Computed values

r²SCAN gives K2Ga2As2O7 (R-3m) a formation enthalpy of -1.82 eV per atom.

HSE06+D3 predicts that InTeI (Pnnm) has a computed energy gap of 2.10 eV.

r²SCAN predicts that monoclinic Sc₂Se₃ (C2/m) has a ρ of 4.49 g/cm3, a signed distance to the hull of all other phases (positive above) of -98 meV atom⁻¹ and a cohesive energy Ec of 5.10 eV per atom. When Sc2Se3 (Fddd) is measured, the cohesive energy is 4.91 eV per atom (heats of formation). When Sc2Se3 (Sc2S3 type, orthorhombic, Fddd) is measured, the density is 4.55 g/cm³ (298 K).

PBEsol predicts that rhombohedral Mg₃Ag₁₂Hg₃Ga₂ (R32) has a ρ of 9.90 g/cm3 and an electronic DOS g(EF) of 0.23 per eV per atom.

r²SCAN gives tetragonal Na₂SO₄ (I4̄2m) a ρ of 2.12 g/cm3 and a cohesive energy Ec of 4.28 eV per atom. When Na2SO4 (Fddd) is measured, the cohesive energy is 2877.2 kJ/mol (298 K). When Na2SO4 (thenardite, Fddd) is measured, the density is 2.67 g/cm³ (specific gravity).

DD-r2SCANH with spin-orbit coupling predicts that monoclinic NaHTe (P2₁/m) has an offset of the lowest direct gap above the band gap computed with DD-r²SCANH of 0.29 eV.

r²SCAN predicts that cubic Ca₂RhH₆ (Fm3̄m) has a r2SCAN logarithmically averaged phonon energy ħω_log of 60.5 meV and a r2SCAN product λ⟨ω²⟩ of EPC constant and mean square phonon frequency of 3105 meV².

r²SCAN gives rhombohedral NaCdF₃ (R3̄) a net magnetic moment μ of 0.00 μB/atom.

r²SCAN gives AuPbBi (F-43m) a bulk modulus B of 63 GPa.

r2SCAN, averaged at 300 K predicts that kesterite Ag2ZnGeS4 (I-4) has a ⟨mh*⟩ of 1.11 m_0.

HSE06 gives monoclinic RbSbP₂S₆ (P2₁) a computed energy gap of 3.24 eV.

r²SCAN gives rhombohedral Ru₃IrAs₁₂ (R3̄) a volume per atom of 19.3 Å^3/atom.

vdW-DF3-opt2 predicts that orthorhombic TiSCl (Pmmn) has a net magnetic moment μ of 0.00 μB/atom.

r2SCAN+rVV10 predicts that rhombohedral BeSiF₆ (R3̄) has a computed energy gap of 9.75 eV.

r²SCAN predicts that orthorhombic Cs₂SnF₄ (Fmm2) has a ρ of 4.34 g/cm3, a signed distance to the hull of all other phases (positive above) of 38 meV atom⁻¹ and a cohesive energy Ec of 3.88 eV per atom.

r²SCAN predicts that monoclinic Li₄Sr₃Si₂N₆ (C2/m) has an electronic dielectric constant of 4.69, a min. optical phonon freq. (Γ point) of 44 cm-1, a maximum zone-center phonon frequency with LO-TO splitting of 913 cm-1 and a mean polar phonon frequency of 75 cm-1.

r2SCAN+D4 gives monoclinic Li₂P₂S₆ (C2/m) (remark: without LO-TO splitting) a highest-frequency Γ mode without LO–TO splitting of 647 cm-1.

r2SCAN+U predicts that delafossite CoPtO₂ has a net magnetic moment μ of 0.00 μB/atom.

PBEsol predicts that TiWP2 (P63/mmc) (wavelength: 633, thickness: 10) has a spectral reflectance at 633 nm of 47 %, a −Re(ε)/Im(ε) at a wavelength of 633 nm of 0.00, a CIELAB L* of 77, an a* value of -5, a b* (yellowness/blueness) of 4 and a C*ab of 7.

r2SCAN, averaged at 300 K predicts that rhombohedral LuInS₂ (R3̄m) has a ⟨mh*⟩ of 0.33 m_0.

r²SCAN predicts that quartz (SiO₂) (P3₂21) has a volume per atom of 12.6 Å^3/atom. When it is measured, the volume is 12.62 Å³/atom (diffraction).

strained cells' levels (r2SCAN, without spin-orbit coupling) predicts that Be4WO7 (F-43m) has a hole deformation potential of 1.6 eV.

HSE06 gives rhombohedral PbSb₂S₄ (R3̄m) a computed energy gap of 1.13 eV. Measurements on PbSb2S4 (zinkenite, F5_6 orthorhombic, Pnma) find a band gap of 1.13 eV (300 K, photoconductivity spectra).

r²SCAN gives orthorhombic Rb₂YbBeI₆ (Cmc2₁) a net magnetic moment μ of 0.00 μB/atom.